Calculated properties

In the lab, Ag2MoO4 (Fd-3m) shows a = 9.279 Å (cubic). spinel silver molybdate was studied in HSE06+D3 (remark: D3 may have made this false), where its lattice constant a equals 9.258 Å.
Heusler Cu$_{2}$InMn was studied in LAK, where its formation energy equals -0.05 eV/atom.
In the lab, AgBiP2Se6 (R-3) shows a = 6.644, c = 39.636 Å (powder X-ray diffraction). Within HSEsol, AgBiP2Se6 (space group R-3) is found to have a lattice constant a of 6.615 Å and a lattice constant c of 40.772 Å.
When LuNi2B2C (I4/mmm) is measured, the C11 is 293.9 GPa (77 K, ultrasonic phase method) and the C12 is 163.4 GPa (77 K, ultrasonic phase method). Within RPBE, lutetium nickel borocarbide (LuNi$_{2}$B$_{2}$C) (space group No. 139) is found to have an isotropic shear modulus of 72.1 GPa, an isotropic Young's modulus of 191 GPa, an isotropic Poisson's ratio of 0.322, an elastic constant C11 of 263 GPa, an elastic constant C12 of 146 GPa and an elastic constant C13 of 122 GPa.
L12 Au$_{3}$Pd was studied in PBE+D3, where its volume equals 16.6 Å³/atom.
Experiment gives MoO3 (orthorhombic alpha-MoO3, Pnma) a smallest direct gap of 3.2 eV (nanostructure, diffuse reflectance spectroscopy). alpha-molybdenum trioxide (based on the r²SCAN-rVV10 crystal structure) was studied in QSGW, where its calculated least direct gap equals 5.58 eV.
Measurements on BiFeO3 (R3c) find a bulk modulus of 100 GPa (powder, synchrotron XRD in a diamond anvil cell at room temperature). Within r²SCAN+rVV10, Reuss's bound, as under hydrostatic pressure, rhombohedral bismuth ferrite is found to have a bulk modulus of 117 GPa.
Measurements on LaRu4Sb12 (Im-3) find a = 9.274 Å (filled skutterudite, Sb flux grown). filled skutterudite LaRu$_{4}$Sb$_{12}$ was studied in rVV10, where its lattice constant a equals 9.501 Å.
As measured, CuAl2O4 (Fd-3m) has a = 8.079 Å (X-ray diffraction). Within PBE, CuAl2O4 (space group Fd-3m) is found to have a lattice constant a of 8.164 Å.
Experimentally, BiSeI (Pnma) has a volume of 32.34 Å³/atom (293 K, diffraction). Within optB88-vdW, bismuth selenoiodide (BiSeI) (space group No. 62) is found to have a volume of 33.8 Å³/atom.
In experiments on FO5PbSeV (Pbca), the volume is 14.46 Å³/atom (293 K, diffraction). FO$_{5}$PbSeV (space group No. 61) was studied in PBE, where its volume equals 15.3 Å³/atom.
Within HISS, marcasite-type ruthenium diphosphide (space group No. 58) (r²SCAN-relaxed geometry) is found to have a calculated least direct gap of 2.16 eV.
In experiments on CuInSe2 (I-42d), the formation enthalpy is -200 kJ/mol. Within LDA, chalcopyrite copper indium diselenide (space group No. 122) is found to have a formation energy of -0.40 eV/atom.
In experiments on CrH (P63/mmc), the bulk modulus is 248 GPa (298 K, DAC XRD compression). Within B3LYP, hcp chromium monohydride is found to have a bulk modulus of 85 GPa.
Within r²SCAN+rVV10, Ni3Sn-type lanthanum trialuminide is found to have a cohesive energy of 4.34 eV per atom.
When AsSe2Tl (P21/c) is measured, the volume is 27.29 Å³/atom (293 K, diffraction). Within r²SCAN0, AsSe$_{2}$Tl (space group No. 14) is found to have a volume of 29.2 Å³/atom.
Experimentally, Ag (Fm-3m) has a volume of 17.06 Å³/atom (diffraction). Within vdW-DF-cx, Ag (space group Fm-3m) is found to have a volume of 16.8 Å³/atom.
Experimentally, MnSO4 (Cmcm) has a volume of 12.09 Å³/atom (diffraction). Within revTPSS, manganese sulfate (MnSO$_{4}$) (space group No. 63) is found to have a volume of 12.3 Å³/atom.
Within r²SCAN, K4Nb6O17 (space group Pna21) is found to have a cohesive energy of 6.15 eV per atom.
In experiments on Zn2SiO4 (R-3), the band gap is 5.4 eV (willemite). Within BEEF-vdW, Zn2SiO4 (space group R-3) is found to have a calculated least direct gap of 2.87 eV.
Experimentally, BiKSe2 (R-3m) has a band gap of 1.09 eV (powder, diffuse reflectance). BiKSe$_{2}$ (space group No. 166) (based on the r²SCAN-rVV10 crystal structure) was studied in CAM-B3LYP, where its calculated band gap equals 4.08 eV.
niobium iron antimonide (NbFeSb) (space group No. 216) was studied in HSE06+D3, where its formation energy equals -0.12 eV/atom.
When SrB6 (Pm-3m) is measured, the band gap is 1.15 eV (cubic hexaboride, single crystal, ARPES). Within PBE0, strontium hexaboride (SrB$_{6}$) (space group No. 221) is found to have a calculated band gap of 1.08 eV.
Experimentally, SrSn2Se4 (Fdd2) has a = 21.892, b = 21.893, c = 13.547 Å (293 K, diffraction, on the paper's own axes). Within vdW-DF2, SrSn2Se4 (space group Fdd2) is found to have a lattice constant a of 22.518 Å, a lattice constant b of 22.241 Å and a lattice constant c of 15.185 Å.